Computed values

Compound, Symmetry, measured, Theory, Remark, Result
KMgFeF6, "Ima2, #46", -, r2SCAN+U, -, largest atomic moment 4.08 μB; magnetisation 0.00 T; lead of parallel spins over the best other order -35 meV per magnetic atom
BaCaLaRuO6, P21, -, r2SCAN, -, largest atomic moment 1.60 μB; magnetisation 0.00 T; lead of parallel spins over the best other order -7.4 meV per magnetic atom
Cs4CrP2Cl, I4/m, -, r2SCAN+rVV10, the magnetic order is undecided, largest atomic moment 2.99 μB; magnetisation 0.13 T; size of the spin polarisation at Fermi level 100 %; lead of parallel spins over the best other order 2.3 meV per magnetic atom
Mo2RuB2, "P4/mbm, #127", -, r2SCAN, -, largest atomic moment 0.73 μB; magnetisation 0.27 T; size of the spin polarisation at Fermi level 21 %; lead of parallel spins over the best other order 18 meV per magnetic atom
K2Mn3S4, "Cm, #8", -, r2SCAN, -, largest atomic moment 4.00 μB; magnetisation 0.00 T; lead of parallel spins over the best other order -313 meV per magnetic atom
KFe3OF8, P4/mmm, -, r2SCAN+U, -, largest atomic moment 4.07 μB; magnetisation 0.00 T; lead of parallel spins over the best other order -195.6 meV per magnetic atom
Rb2NaNiF6, "I4/mmm, #139", -, r2SCAN+U, the magnetic order is undecided, largest atomic moment 0.90 μB; magnetisation 0.08 T; lead of parallel spins over the best other order 0.0 meV per magnetic atom
FeRhAs, "Pnma, #62", -, r2SCAN, -, largest atomic moment 2.92 μB; magnetisation 0.00 T; size of the spin polarisation at Fermi level 0.0 %; lead of parallel spins over the best other order -25 meV per magnetic atom
Y2NiFeO6, "P21/c, #14", -, r2SCAN+U, -, largest atomic moment 3.72 μB; magnetisation 0.64 T; size of the spin polarisation at Fermi level 100 %
CsFe2F7, "P4/mmm, #123", -, r2SCAN+U, -, largest atomic moment 4.03 μB; magnetisation 0.00 T; lead of parallel spins over the best other order -135 meV per magnetic atom
ZrFe6Ge6, "P6/mmm, #191", "ordered moment = 1.96 μB (for Fe, 2 K, powder neutron diffraction)", PBE, -, largest atomic moment 2.02 μB; magnetisation 0.00 T; size of the spin polarisation at Fermi level 0.0 %; lead of parallel spins over the best other order -39 meV per magnetic atom
La2FeIrO6, "P21/c, #14", -, r2SCAN, -, largest atomic moment 3.78 μB; magnetisation 0.00 T; lead of parallel spins over the best other order -22 meV per magnetic atom